Within r2SCAN, NaCl-type HfO is found to have a net spin moment of 0.00 Bohr magnetons per atom.
ZnVO3F (space group Pmn2_1) was studied in HSE06, where its calculated Eg^dir equals 2.84 eV.
Within LAK, SrZn2P2 (space group P-3m1) is found to have a net spin moment of 0.00 Bohr magnetons per atom.
Within HSE06, Ni2SiO4 (space group Pnma) is found to have a maximum local moment m_max of 1.73 Bohr magnetons, a μ_0M_s of 0.00 T and a FM stabilisation energy against the most favourable competing order of -3 meV per magnetic atom. Experimentally, Ni2SiO4 (Pnma) has an ordered moment of 2.03 μB (for Ni, 2 K, neutron powder diffraction).
The (20-1) surface of SrMgCdP2 (space group C2/m) was studied in PBEsol, where its surface energy σ equals 0.57 J/m2.
Within r2SCAN+rVV10, EuAg12Cd5Sn5SiTe12Se12 (space group C2) (remark: the magnetic order is undecided) is found to have a net spin moment of 0.14 Bohr magnetons per atom.
Within r2SCAN, Ir2Au2Be3 (space group I4/mmm) is found to have a calculated E_gap of 0.00 eV.
K2PbHgTe4 (space group I-42m) was studied in r2SCAN+rVV10, where its net spin moment equals 0.00 Bohr magnetons per atom.
Mg5O4Te (space group C2) was studied in HSEsol, where its calculated Eg^dir equals 2.65 eV, its D_calc equals 2.95 g/cm^3 and its ΔE vs. competing phases equals 469 meV atom⁻¹.
HgCd2F6 (space group P-6) was studied in r2SCAN+rVV10, where its average volume per atom equals 11.9 Å3/atom.
The (041) surface of Hf2Re (space group Cmcm) was studied in r2SCAN, where its work function Φ equals 3.77 eV.
Within r2SCANh, BaCd18Zn17Se36 (space group I-42m) is found to have a D_calc of 5.41 g/cm^3 and a ΔE vs. competing phases of 33 meV atom⁻¹.